monoclinic Cd₂SSe in C2/m, -0.75% (100) biaxial strain
functional: PBE
unit-cell parameter a: 13.26 Å
lattice parameter b: 3.936 Å
length of lattice vector c: 6.878 Å
ρ: 6.320 g/cc
average distance from each atom to its closest neighbor: 2.687 Å
minimum first-shell coordination distance d_min of Cd: 2.678 Å

orthorhombic OsRuB₄ in Pmm2, +2% biaxial strain in (001), no Poisson relaxation
functional: PBEsol
average distance from each atom to its closest neighbor: 1.966 Å
minimum first-shell coordination distance d_min of Ru: 2.166 Å
maximum distance from Ru to its first-shell neighbors: 2.284 Å

tetragonal SrPbTi₂O₆ in I4mm
functional: PBEsol
unit-cell parameter a: 5.504 Å
length of lattice vector c: 7.984 Å
ρ: 6.681 g/cc
average distance from each atom to its closest neighbor: 2.032 Å
minimum first-shell coordination distance d_min of Ti: 1.822 Å

double perovskite Ba₂LaIrO₆ in R-3, +2.4% (0001) biaxial strain
functional: PBE
net spin moment: 0.20 Bohr magnetons per atom

rhombohedral TiCrO₃ in R32
functional: PBE
formation energy from the elements: -2.41 eV atom⁻¹

orthorhombic HfZr₃N₄ in Cmmm, +3.38% shear deformation between [100] and [001]
functional: PET-OMat-S (machine-learned potential)
strain energy: 8.148 meV atom⁻¹
shear stress τ: 6.454 GPa

TaZn2 in Fd-3m
functional: PET-MAD-S 1.6 (machine-learned potential)
volume per atom: 14.5 Å3/atom

dolomite-type BaB₂SnO₆
functional: PW91
volume per atom: 13.3 Å3/atom

hexagonal Sc₅Ru₃ in P6₃/mcm
functional: PBE
calculated band gap Eg: 0.00 eV

rutile TiO₂ in P4₂/mnm, +3.6% shear deformation between [110] and [001]
functional: PET-OMAD-S+D3(BJ) (machine-learned potential)
strain energy: 4.862 meV atom⁻¹
shear stress τ: 4.241 GPa

M'-YTaO₄ in P2/c, -1.2% (001) biaxial strain
functional: PBEsol
maximum distance from Y to its first-shell neighbors: 2.443 Å
relative change in the (001) interplanar spacing: 0.829 %

rhombohedral BiRuO₃ in R3c, +1.6% (0001) biaxial strain
functional: WC
electronic DOS in a window of about ±0.2 eV centered on the Fermi energy: 0.706 states/eV per atom

orthorhombic GaAl₂As₃ in Imm2
functional: r2SCAN+D4
calculated lowest direct band-gap energy E_dir: 1.937 eV

tetragonal NaBiHf₂O₆ in P4/mmm
functional: PET-OMAD-S (machine-learned potential)
volume per atom: 13.4 Å3/atom

tetragonal Lu₂O₃ in P-4m2
functional: SevenNet-l3i5 (machine-learned potential)
Hill shear modulus: 43.44 GPa
Hill Young's modulus EH: 117.0 GPa
elastic stiffness coefficient c11: 211.4 GPa
elastic stiffness coefficient c12: 127.8 GPa
elastic stiffness coefficient c13: 60.18 GPa
elastic stiffness coefficient c33: 230.4 GPa
expt.: Lu2O3 (Ia-3): Young's modulus 204 GPa; Lu2O3 (Mn2O3 type, Ia-3): shear modulus 69.31 GPa (polycrystal, 293 K, 96% dense, resonance)

trigonal CdCu₂O₃ in P3m1
functional: PBEsol
volume per atom: 12.6 Å3/atom

Ru, at p = 4 GPa
functional: PET-MAD-S 1.6 (machine-learned potential)
volume per atom: 13.3 Å3/atom
expt.: Ru (P63/mmc) at ambient pressure: volume 13.57 Å³/atom (diffraction)

monoclinic Ba₂LaTaO₆ in C2/m
functional: PBE
unit-cell parameter a: 10.61 Å
lattice parameter b: 6.144 Å
length of lattice vector c: 6.208 Å
ρ: 6.925 g/cc
average distance from each atom to its closest neighbor: 2.200 Å
lattice parameter β (conventional cell): 125.1 °

monoclinic ZnNTe₃ in C2/m
functional: PBE+D3(BJ)
remark: doubtful
formation energy from the elements: 0.41 eV atom⁻¹

Ge
functional: SevenNet-l3i5 (machine-learned potential)
volume per atom: 23.8 Å3/atom
expt.: volume 22.64 Å³/atom (298 K, diffraction)

tetragonal Ca₂TiMnO₆ in P4/mmm
functional: PBEsol
remark: not the ground state
volume per atom: 10.8 Å3/atom

GaAs in P63mc, on the lattice of GaP
functional: RPBE
calculated lowest direct band-gap energy E_dir: 1.045 eV
expt.: unstrained GaAs (cubic, F-43m): band gap 1.35 eV

β-CsCl
functional: PBE+SOC
remark: without LO-TO splitting
highest optical phonon frequency at Γ: 92 1/cm
expt.: CsCl (Pm-3m): highest zone-centre phonon 101 cm⁻¹ (film, far-infrared transmission)

orthorhombic Au₃PS₄ in Pmn2₁
functional: HSE06
calculated band gap Eg: 1.88 eV